Calculated properties

Cs2Na2TiTe4 (C222) / PBEsol / volume per atom 41.1 Å^3/atom
ZrAgGa (No. 12) / HSE06 / heat of formation -0.34 eV per atom
Hg3Sb2I2 (P-1) / LDA / lowest zone-center optical phonon frequency (negative if imaginary) 18.51 cm⁻¹
HfSiO4 (I41/amd), +1% uniaxial strain along [001] / B3PW91 / calculated smallest direct gap 7.856 eV / total energy per atom referenced to zero strain 1.255 meV atom⁻¹ / uniaxial stress (+ tensile, − compressive) 3.964 GPa
Y₂ScZn (No. 99) / OFR2 / DOS within ~0.2 eV of EF 1.175 states/eV per atom / average band velocity magnitude at EF 2.049 10⁵ m/s
Ti₃Pd₃GeSi₂ (No. 189) / MS2 (remark: doubtful: it includes the strain energy of another functional's geometry) / heat of formation -0.76 eV per atom
CsRbPb₂Cl₆ (No. 31) / rMS-RPBEl (remark: doubtful: it relaxed to a cell whose proportions differ from the given one's by over 8%) / directionally averaged hole effective mass (harmonic mean) 3.702 mₑ
Y2IrNiB2N2 (P-4m2) / r²SCAN / ρph(300 K) in the ab plane 31.91 μΩ cm / phonon-limited resistivity along the c axis at 300 K 24.35 μΩ cm / electron-phonon coupling strength λ 0.615 / mean free path of electrons at 300 K 6.139 nm
M'-YTaO₄, +4.5% [010]/[100] shear strain / HSE06 (remark: without LO-TO splitting) / highest Γ-point phonon frequency 830 cm⁻¹; vs measured: unstrained YTaO4 (M' (modified monoclinic), P2/c): highest zone-centre phonon 818 cm⁻¹ (powder, Raman-active modes only, Raman spectroscopy)
Zr2CN (P3m1) / PBEsol / ρ(300 K) 17.1 μΩ cm
L12 VRh₃ / PET-OMAD-S (machine-learned potential) / volume per atom 13.2 Å^3/atom; vs measured: volume 13.55 Å³/atom (diffraction)
Ba₂Ir (No. 186) / PBEsol / ρ(300 K) 66.2 μΩ cm
Li₂PbGeTe₄ (No. 121) / r²SCAN / heat of formation -0.56 eV per atom
Lu2Si2O7 (C2/m), at 4 GPa / r2SCAN+rVV10 / volume per atom 12.1 Å^3/atom; vs measured: Lu2Si2O7 (C2/m) at ambient pressure: volume 12.51 Å³/atom (293 K, diffraction)
Ba₃RaPd₂O₆ (No. 5) / GAM / heat of formation -1.64 eV per atom
In3P2 (R-3m) / r²SCAN (remark: without LO-TO splitting) / highest Γ-point phonon frequency 237 cm⁻¹
TiSnTe₄ (No. 156), under biaxial strain of +0.75% in the (0001) plane / rVV10 / DOS within ~0.2 eV of EF 0.676 states/eV per atom / total energy per atom referenced to zero strain 0.642 meV atom⁻¹ / half-trace of the in-plane stress tensor (compression negative) 0.421 GPa
Au₂NiAg₃In₂ (No. 21) / WC (remark: doubtful: it includes the strain energy of another functional's geometry) / heat of formation -0.08 eV per atom
NaGaO₂ (No. 122) / HSE06+BSE / BSE refractive index at 589 nm 1.870
monoclinic AlNbO₄ (No. 12) / vdW-DF-cx (remark: doubtful: it includes the strain energy of another functional's geometry) / heat of formation -2.99 eV per atom
Ca₂ZrTiO₆ (No. 12) / PBEsol / heat of formation -3.29 eV per atom
NbPt₃ (No. 69) / HSE06 / DOS within ~0.4 eV of EF 0.360 states/eV per atom / maximum phonon frequency at Γ (simulation cell) 182.4 cm⁻¹
Li₂YLuSeS₃ (No. 6) / LDA / directionally averaged hole effective mass (harmonic mean) 0.795 mₑ
ordered In₀.₈Al₀.₂P (No. 44) / r²SCAN / unit cell dimension a 4.112 angstrom / b lattice parameter 20.58 angstrom / c 5.814 angstrom / calculated density 4.329 g/cm³ / mean distance to the closest neighbouring atom 2.480 angstrom / mean nearest-neighbour (NN) distance of phosphorus for a coordination number of 4 2.520 angstrom